Computed values

Compound; Symmetry; experimental value; Method; Bulk modulus [GPa]
intermetallic BaAg4Al6; No. 187; -; r2SCAN meta-GGA; 78
tantalum molybdenum boride TaMo2B2; No. 127; -; r2SCAN meta-GGA; 298
intermetallic Mg2TiIn4; No. 65; -; r2SCAN meta-GGA; 57
SbTe; Fm-3m; -; r2SCAN+rVV10; 58
calcium bismuth oxide CaBiO3; No. 14; -; r2SCAN+rVV10; 128
hafnium aluminum boride Hf3AlB8; No. 191; -; r2SCAN meta-GGA; 234
NaCaNdF6; P3; -; r2SCAN meta-GGA; 83
K3Ca(BO3)2; No. 12; -; r2SCAN meta-GGA; 43
Mn2In2O7; Fd-3m; bulk modulus 240 GPa (powder, high-pressure X-ray diffraction); r2SCAN+rVV10; 230
ThScSn; I4/mmm; -; r2SCAN meta-GGA; 79
Lu3Sb5O12; No. 217; -; r2SCAN meta-GGA; 77
magnesium titanium oxide MgTi4O8; No. 216; -; r2SCAN meta-GGA; 143
barium lanthanum telluride BaLa3Te4; No. 65; -; r2SCAN+rVV10; 52
intermetallic LaHg2; No. 191; -; r2SCAN meta-GGA; 57
intermetallic Mg4Hg3Ga; No. 123; -; r2SCAN+rVV10; 58
Mg4TiN4; Cmcm; -; r2SCAN meta-GGA; 138
nickel titanium oxide Ni2TiO4; No. 65; -; r2SCAN meta-GGA; 145
potassium iodide KI3; No. 62; -; r2SCAN meta-GGA; 10
intermetallic CaTl2Bi; No. 123; -; r2SCAN+rVV10; 38
double perovskite LiLa2NbO6; -; -; r2SCAN+U; 103
intermetallic Cu3Ag2; No. 129; -; r2SCAN meta-GGA; 128
double perovskite Ca2ScTaO6; -; -; r2SCAN meta-GGA; 169
Bi4(P2Se6)3; No. 14; -; r2SCAN+rVV10; 25
copper germanide Cu3Ge; No. 221; -; r2SCAN meta-GGA; 144